DFT results

Compound & Space group & Case & Functional & Volume [Å³ per atom] & measured \\
\hline
Cd$_{2}$Pb$_{2}$As$_{3}$N & #5 & - & r2SCAN+rVV10 & 25.6 & - \\
AgPTe & #62 & - & r2SCAN & 26.1 & - \\
Ge$_{3}$Se$_{4}$ & #12 & - & r2SCAN+rVV10 & 22.6 & - \\
Sr$_{10}$O(PO$_{4}$)$_{6}$ & #143 & - & r2SCAN & 14.6 & - \\
Ga2SbP & I-42d & - & r2SCANh & 24.0 & - \\
Ti12Ge6Si6B & Pm & no spin & r2SCAN & 15.0 & - \\
TaGe & #63 & - & r2SCAN & 16.7 & - \\
BaMgTe$_{2}$O$_{7}$ & #40 & - & HSE06+D3 & 13.7 & volume 14.04 Å³/atom (296 K, diffraction) \\
Zr3C2H & P-3m1 & - & r2SCAN & 13.0 & - \\
Ni$_{2}$Rh$_{3}$ & #12 & - & r2SCAN & 12.6 & - \\
Er$_{3}$Au$_{4}$Al$_{4}$ & #71 & - & r2SCAN & 19.6 & - \\
ScNi3As2 & C2/m & - & LDA & 13.2 & - \\
Bi$_{8}$ScIn$_{3}$Nb$_{4}$O$_{28}$ & #10 & - & HSE06 & 13.8 & - \\
TiNiAs & #62 & - & r2SCAN & 13.6 & - \\
Sr$_{2}$Ag$_{2}$ZrS$_{5}$ & #12 & - & r2SCAN & 22.6 & - \\
Ba$_{2}$IrO$_{4}$ & #139 & - & r2SCAN & 15.4 & - \\
Hf2Zr2O & Cmce & - & r2SCAN & 18.7 & - \\
CdInPSe & #160 & - & r2SCAN+rVV10 & 26.8 & - \\
MgHfAu$_{4}$ & #12 & - & r2SCAN & 18.0 & - \\
LaPd$_{2}$Ga$_{2}$ & #129 & - & r2SCAN & 19.6 & - \\
Ag$_{2}$CdSiSe$_{4}$ & #31 & - & HSE06 & 25.9 & - \\
Mn4Si7 & P-4c2 & no spin & r2SCAN & 11.6 & Mn4Si7 (P-4c2): volume 12.16 Å³/atom (diffraction) \\
CuZr$_{24}$W$_{7}$N$_{48}$ & #8 & - & r2SCAN & 12.4 & - \\
TiTaN & #156 & - & r2SCAN+rVV10 & 12.7 & - \\